ZrTi2Pt3Si3 (space group P3m1)
functional: DFT-PBEsol
direction-averaged hole mass m_h (harmonic mean): 0.672 m0
polycrystalline shear modulus in the Voigt-Reuss-Hill approximation: 70.72 GPa
E_VRH: 186.9 GPa
C11: 281.7 GPa
C12: 125.9 GPa

Cu2Ni (space group Cmcm)
functional: PET-OMat-S (machine-learned potential)
cell volume per atom: 11.4 Å^3/atom

IrRh4Al5 (space group P4/m)
functional: MACE-MPA-0 (machine-learned potential)
B_0: 213 GPa

AlCrO2Cl2 (space group Pmm2)
functional: rVV10
remark: without LO-TO splitting
maximum zone-center phonon frequency (no LO-TO splitting): 669 cm^-1

La2ZrInO (space group P4/mmm)
functional: DFT-PBEsol
basal-plane resistivity scaling figure of merit (ρ_0λ): 18.46 10⁻¹⁶ Ω m²
ρλ product along [001]: 11.53 10⁻¹⁶ Ω m²
Poisson's ratio ν_H in the Hill approximation: 0.320
longitudinal acoustic velocity (polycrystalline average): 4.232 km s⁻¹
aggregate shear-wave velocity V_S: 2.178 km s⁻¹
Debye characteristic temperature from elastic data: 256.0 K

Ag2NiAl3 (space group P4/mmm)
functional: HSE12s
remark: without LO-TO splitting
maximum zone-center phonon frequency (no LO-TO splitting): 332 cm^-1

Ti2InSi (space group P4/mmm)
functional: DFT-HSE06
computed bandgap: 0.00 eV

Mg2CdTeSe2 (space group Cc)
functional: revTPSS
remark: doubtful: it includes the strain energy of another functional's geometry
ΔE_f: -0.93 eV per atom

BaCaAg2Te2F2 (space group P4mm), same cell size and shape as BaSrAg2Te2F2
functional: AM05
computed bandgap: 1.15 eV

BiSBr (bismuth sulfobromide) (space group P3m1)
functional: DFT (LDA)
cell volume per atom: 27.9 Å^3/atom
lab value: BiSBr (Pnma): volume = 26.00 Å³/atom (diffraction)

Ti2Cr (space group Cmcm)
functional: AM05
cell volume per atom: 14.5 Å^3/atom

SrPt3Ga2 (space group P6/mmm)
functional: rev-vdW-DF2
electronic density of states near the Fermi level (within about 0.2 eV): 0.259 states/eV per atom
polycrystalline shear modulus in the Voigt-Reuss-Hill approximation: 64.68 GPa
E_VRH: 167.0 GPa
C11: 214.2 GPa
C12: 73.10 GPa
C13: 92.28 GPa

paratellurite (tellurium dioxide), +1.2% uniaxial deformation along [100]
functional: DFT-r2SCAN
cell volume per atom: 15.1 Å^3/atom
lab value: unstrained TeO2 (P41212): volume = 14.70 Å³/atom (diffraction)

La2CoNiO6 (space group R-3), sheared by +3.6% between the [11-20] and [1-100] axes
functional: MACE-MPA-0 (machine-learned potential)
remark: without LO-TO splitting
maximum zone-center phonon frequency (no LO-TO splitting): 398 cm^-1

D022 WNi3
functional: DFT-PBEsol
B_0: 277 GPa

ordered InP0.5As0.5 (space group P21/m)
functional: PET-OMAD-S (machine-learned potential)
ΔE_f: -0.08 eV per atom

Y2ZnPt3 (space group R-3m), on the lattice of Y2ZnNi3
functional: PBEsol+SOC
computed bandgap: 0.00 eV

P2Te2S (space group R-3m)
functional: rVV10
m_e*: 0.09 m0

RbAgZnO2 (space group I4mm)
functional: DFT-r2SCAN
ΔE_f: -0.85 eV per atom

Pb4CdS5 (space group I4)
functional: optB86b-vdW
computed bandgap: 1.00 eV

AlNbO4 (space group F-43m)
functional: SevenNet-0+D3(BJ) (machine-learned potential)
ΔE_f: -2.67 eV per atom

CuAu5As2 (space group I4/mmm)
functional: DFT-PBEsol
cell volume per atom: 27.6 Å^3/atom

Sc4TiVPt6 (space group C2/m)
functional: PET-OMat-S (machine-learned potential)
cell volume per atom: 17.1 Å^3/atom

AuNi2In (space group F222)
functional: DFT-r2SCAN
cell volume per atom: 14.5 Å^3/atom

AuSeO3 (space group P-1)
functional: HSE06+D3(BJ)
computed smallest valence-to-conduction band gap at the same k-point: 1.027 eV

Sr2CuO2F2 (space group I4/mmm)
functional: DFT-r2SCAN
lowest optical-branch frequency at the BZ center (negative for an imaginary mode): 41.54 cm^-1

CoCu2Al (space group Pmmm)
functional: SevenNet-l3i5 (machine-learned potential)
B_0: 155 GPa

MgCdSe2 (space group P-4m2), +1.5% biaxial strain in the (100) plane
functional: DFT-r2SCAN
remark: without LO-TO splitting
maximum zone-center phonon frequency (no LO-TO splitting): 312 cm^-1

LaAgAs (space group P63/mmc)
functional: DFT-r2SCAN
remark: without LO-TO splitting
maximum zone-center phonon frequency (no LO-TO splitting): 201 cm^-1

Mg4AlGa3As4O4 (space group P1)
functional: DFT-r2SCAN
density ρ: 4.307 g cm⁻³
avg. NN distance r_NN: 2.085 Å
unit-cell parameter a: 6.002 Å
unit cell dimension b: 6.248 Å
cell parameter along the c axis: 7.167 Å
mean nearest-neighbour distance of Ga: 1.975 Å

Al4PAs2Sb (space group R3m)
functional: DFT-r2SCAN
density ρ: 3.580 g cm⁻³
avg. NN distance r_NN: 2.454 Å
unit-cell parameter a: 4.064 Å
cell parameter along the c axis: 39.95 Å
mean distance d_avg of the 4 nearest atoms from the Al site: 2.494 Å

Zr8Ni3Ge (space group P422)
functional: DFT-r2SCAN
electronic density of states near the Fermi level (within about 0.4 eV): 1.162 states/eV per atom